compound & symmetry & case & measured & theory & remark & result \\
\hline
calcium nickel nitride & P4/mmm & compare: structure & CaNiN (P42/mmc): volume = 14.98 Å³/atom (diffraction) & RPBE & - & volume V from the Hammer–Hansen–Nørskov functional (RPBE) 15.66 Å3/atom; ΔE$_{f}$ (RPBE) -0.517 eV/atom \\
BK$_{3}$N$_{2}$ & Pnnm & - & - & an independent-particle absorption spectrum (r2SCAN+rVV10, shifted to HSE06's gap) & by direct transitions alone, 0.81 eV above the indirect gap & absorption onset (α = 1 μm⁻¹) 3.79 eV \\
CHf$_{2}$Sb$_{2}$ & P-3m1 & - & - & r2SCAN+rVV10 & - & max. eigenvalue of the ω$_{p}$ tensor 6.62 eV; average in-plane plasma frequency 6.62 eV \\
Y2Mo3Sn4 & Immm & - & - & DFT-PBEsol & - & formation enthalpy -0.31 eV/atom \\
Ac$_{2}$Os$_{2}$I & P$\bar{6}$m2 & - & - & r2SCAN+rVV10 & the magnetic order is undecided & net magnetization 0.22 μB/atom \\
calcium metatantalate & P-31m & - & CaTa2O6 (phase not stated): static permittivity = 21.2 (microwave dielectric ceramic) & DFT-HSE06 & - & static dielectric constant 18.8 \\
HfO$_{2}$Se$_{2}$Zr & R3 & - & - & r2SCAN with independent particles and HSE06's gap, at long wavelengths & - & IPA birefringence Δn(0) in the static limit 0.001; static refractive index in the independent-particle approximation 2.72 \\
BiCHf$_{3}$ & Cmcm & - & - & DFT-r2SCAN & - & volume 18.8 Å3/atom \\
Ag$_{3}$O & P-31m & - & - & DFT-r2SCAN & - & spectral bandwidth of optical hyperbolicity 0.00 eV; chroma C* 4; lightness index L* 69; CIELAB red–green component 0.00; color coordinate b* -4; minimum plasma energy over polarizations 1.60 eV \\
InLa$_{2}$Sc & P4/mmm & - & - & DFT-r2SCAN & - & volume 29.5 Å3/atom \\
AgAl$_{4}$ & P6$_{3}$/mmc & wavelength: 633, thickness: 10 & - & r2SCAN+rVV10 & - & chroma C* 2; solar absorptivity of a planar surface 14 %; daylight transmission through a film of thickness 10 nm 8 %; spectral bandwidth of optical hyperbolicity 0.00 eV \\
double perovskite Ca$_{2}$O$_{6}$SbSc & - & - & - & DFT-r2SCAN & - & formation enthalpy -2.97 eV/atom \\
Al$_{2}$MgSeTe$_{3}$ & R3m & - & - & r2SCAN+rVV10 & - & volume 29.3 Å3/atom \\
LuAlO3 & R3c & - & LuAlO3 (perovskite, Pnma): density = 8.34 g/cm³ (single crystal) & DFT-r2SCAN & - & density ρ 8.30 g/cm3; formation energy ΔE$_{cp}$ relative to the most competing phases 60 meV/atom; atomization energy per atom 6.85 eV/atom \\
LiInSb & F-43m & - & - & r2SCAN, for the best-conducting or the mean polarisation & above a zero of ε1 at 0.99 eV that is too damped to count & lowest plasmon energy (best-conducting or mean polarization) 12.38 eV \\
TlMnF$_{4}$·H$_{2}$O & C2/c & - & TlMnF4(H2O) (phase not stated): ordered moment = 3.39 μB (powder, for Mn, neutron diffraction) & r2SCAN+U & - & largest atom-resolved magnetic moment 3.28 Bohr magnetons; saturation magnetisation μ_0M_s 0.00 T; energy by which FM order is favored over the best competing order -3 meV per magnetic atom \\
calcium dihydrogen phosphate & P-1 & - & - & PBE0 & - & computed bandgap energy 8.38 eV \\
Ge$_{2}$O$_{6}$Pt & Pmn2$_{1}$ & temperature: 300 & - & Boltzmann equation in PET-MAD, on a structure that the potential relaxed and DFT didn't & - & average lattice thermal conductivity at 300 K from the Boltzmann transport equation with a machine-learned potential 23.36 W/m·K; lattice thermal conductivity (LTC) along the highest-LTC direction, MLFF-based BTE, 300 K 34.23 W/m·K; κ$_{L}$ along the lowest-κ direction at 300 K (MLIP, BTE) 15.61 W/m·K; ratio of largest to smallest principal lattice thermal conductivity at 300 K from the phonon Boltzmann equation with a machine-learnt potential 2.19; κ$_{L}$,avg (300 K, isotopically pure, BTE, MLIP) 23.89 W/m·K; avg. phonon linewidth/frequency (300 K, BTE, ML potential) 0.8 % \\
GaGeP & P3m1 & - & - & DFT-r2SCAN & - & computed minimum direct energy gap 1.15 eV \\
AsH$_{2}$NZn$_{2}$ & Cmcm & - & - & DFT-r2SCAN & - & computed minimum direct energy gap 0.77 eV \\
HNaSe & R3m & - & - & r2SCAN+rVV10 & - & density ρ 3.04 g/cm3; formation energy ΔE$_{cp}$ relative to the most competing phases -44 meV/atom; atomization energy per atom 2.77 eV/atom \\
C$_{2}$N$_{2}$S$_{3}$Zr & P-1 & - & - & a learned potential, which relaxed it where DFT didn't & - & MLIP-relaxed volume 21.64 Å3/atom; energy of formation from structural optimisation using only a machine-learning force field -0.311 eV/atom; energy above hull (E$_{hull}$) from relaxation with only a machine learning interatomic potential 412 meV/atom \\
Au$_{2}$Nb$_{3}$ & I4/mmm & - & - & DFT-r2SCAN & - & formation enthalpy -0.19 eV/atom \\
Ti2GeC MAX phase & P63/mmc & - & - & r2SCAN, for the best-conducting or the mean polarisation & - & lowest plasmon energy (best-conducting or mean polarization) 17.70 eV \\